DFT results

r2SCAN+rVV10 gives monoclinic TiSnMoO7 [P21/m, no. 11] an atomic volume of 12 A^3/atom. r2SCAN meta-GGA gives monoclinic Zr8C5O4 [C2/m, no. 12] an atomic volume of 13 A^3/atom. r2SCAN+D4 predicts that V2O5 [P21/m] has an atomic volume of 12 A^3/atom. When V2O5 (Pmmn) is measured, the volume is 12.65 Å³/atom (diffraction). r2SCAN meta-GGA gives tetragonal Ca3Ga2 [P42/mnm, no. 136] an atomic volume of 27 A^3/atom. r2SCAN+U gives monoclinic Fe9O14 [P21/c, no. 14] an atomic volume of 10 A^3/atom. r2SCAN+rVV10 predicts that tetragonal Ba3Y2O5 [I4/mmm, no. 139] has an atomic volume of 23 A^3/atom. r2SCAN meta-GGA gives calcium ferrite-type CaAl2O4 an atomic volume of 9 A^3/atom. Experiment gives CaAl2O4 (P21/c) a volume of 12.73 Å³/atom (diffraction). r2SCAN+U gives Y11CrW12O48 [P2/m] an atomic volume of 13 A^3/atom.